Calculated properties

## beta-lithium antimonide
GW (G0W0@PBE) results
calculated band gap: 1.42 eV
experiment: band gap = 1.25 eV (β)

## Au2S (gold(I) sulfide) in No. 224, P = 4 GPa
rSCAN results
calculated band gap: 2.24 eV

## alpha-hafnium, P = 1 GPa
GGA-PBEsol results
calculated band gap: 0.00 eV
experiment: Hf (hcp, P63/mmc) at ambient pressure: band gap = 0 eV (a metal, no gap)

## BaAlGeH in No. 156, P = 4 GPa
HSE06 hybrid DFT results
calculated band gap: 1.20 eV

## Sc2InN3 in No. 139, +1.5% (001) biaxial strain, out-of-plane dimension fixed
PBE0 results
calculated band gap: 2.36 eV

## Ga2InAs2Sb in No. 119
DFT-LDA results
calculated band gap: 0.00 eV

## InGa3P4 in No. 115
GW (G0W0@PBE) results
calculated band gap: 1.99 eV

## rock-salt scandium nitride in No. 225, P = 2 GPa
r2SCAN+rVV10 results
calculated band gap: 0.29 eV
experiment: ScN (Fm-3m) at ambient pressure: band gap = 0.9 eV

## CaSi2 (calcium disilicide) in No. 141
GGA-PBE results
calculated band gap: 0.00 eV
experiment: band gap = 0 eV (a metal, no gap)

## rock-salt zinc sulphide
PBE+D3(BJ) results
calculated band gap: 0.00 eV
experiment: ZnS (phase not stated): band gap = 3.68 eV (300 K, direct)

## spinel zinc indate
LAK results
calculated band gap: 2.16 eV

## TaNbC2 in No. 115
GGA-PBEsol results
calculated band gap: 0.00 eV

## wurtzite CdSe in P63mc, at 2 GPa
HSE06 hybrid DFT results
calculated band gap: 1.40 eV
experiment: CdSe (P63mc) at ambient pressure: band gap = 1.75 eV (298 K)

## wurtzite gallium nitride in No. 186, -1.5% (0001) biaxial strain
GGA-PBEsol results
calculated band gap: 1.95 eV
experiment: unstrained GaN (wurtzite, P63mc): band gap = 3.5 eV

## KLiTe in No. 129, under uniaxial strain of -1% in the [001] direction
HSE06 hybrid DFT results
calculated band gap: 3.30 eV

## zinc-blende gallium arsenide, +2.4% (001) biaxial strain, out-of-plane dimension fixed
GGA-PBEsol results
calculated band gap: 0.00 eV
experiment: unstrained GaAs (cubic, F-43m): band gap = 1.42 eV (direct)